## Sr3PbS4 (Pm-3m)
PET-OMAD-S (machine-learned potential) results
bulk elastic modulus: 52 GPa

## V2Ru2Co3Pt (No. 69)
SevenNet-l3i5 (machine-learned potential) results
bulk elastic modulus: 254 GPa

## MnZn3Te4 (No. 111)
PBEsol results
bulk elastic modulus: 48 GPa

## Sc2RhPd (No. 123)
HSE06 results
bulk elastic modulus: 134 GPa

## Al2Ga2SbAs3 (No. 25)
PBEsol results
bulk elastic modulus: 65 GPa

## ScTaAu8 (No. 83)
HSE06 results
bulk elastic modulus: 159 GPa

## VPd3 (No. 221)
HSE06 results
remark: not the ground state; doubtful
bulk elastic modulus: 163 GPa
lab value: VPd3 (I4/mmm): bulk modulus 180.3 GPa (ultrasonic sound velocities at 10 MHz)

## Mg4PtAgGe2 (No. 187)
PET-OMat-S (machine-learned potential) results
bulk elastic modulus: 69 GPa

## Fe4Al3 (No. 139)
PBEsol results
bulk elastic modulus: 133 GPa

## MoSi3C4 (No. 8)
MACE-MPA-0 (machine-learned potential) results
bulk elastic modulus: 177 GPa

## Ir2RhPt (I-4m2)
PBEsol results
bulk elastic modulus: 341 GPa

## CaZrO3 (No. 161)
PBEsol results
bulk elastic modulus: 154 GPa
lab value: CaZrO3 (Pnma): bulk modulus 154 GPa

## Ga5PAs4 (I-4m2)
PET-OMAD-S (machine-learned potential) results
bulk elastic modulus: 66 GPa

## Zr8CuRuRh2 (No. 139)
PBEsol results
bulk elastic modulus: 141 GPa

## In5N2P3 (No. 160)
PBEsol results
bulk elastic modulus: 80 GPa

## Ag6Au2TeSe3 (No. 146)
PET-OMat-S (machine-learned potential) results
bulk elastic modulus: 46 GPa

## Hf4SiGe3 (No. 6)
PET-MAD-S 1.6 (machine-learned potential) results
bulk elastic modulus: 128 GPa

## In2SSe2 (No. 8)
PBEsol results
bulk elastic modulus: 24 GPa

## CoIr3Ni (No. 8)
PET-OMat-S (machine-learned potential) results
bulk elastic modulus: 245 GPa

## CuAlSiSe4 (No. 82)
PET-OMat-S (machine-learned potential) results
bulk elastic modulus: 41 GPa

## Cu3Au-type VIr3
r²SCAN results
bulk elastic modulus: 350 GPa

## ZrSiC2 (No. 156)
PBEsol results
bulk elastic modulus: 165 GPa

## Li2AgAsS4 (No. 121)
PBEsol results
bulk elastic modulus: 41 GPa

## FePt4 (No. 87)
PBEsol results
bulk elastic modulus: 260 GPa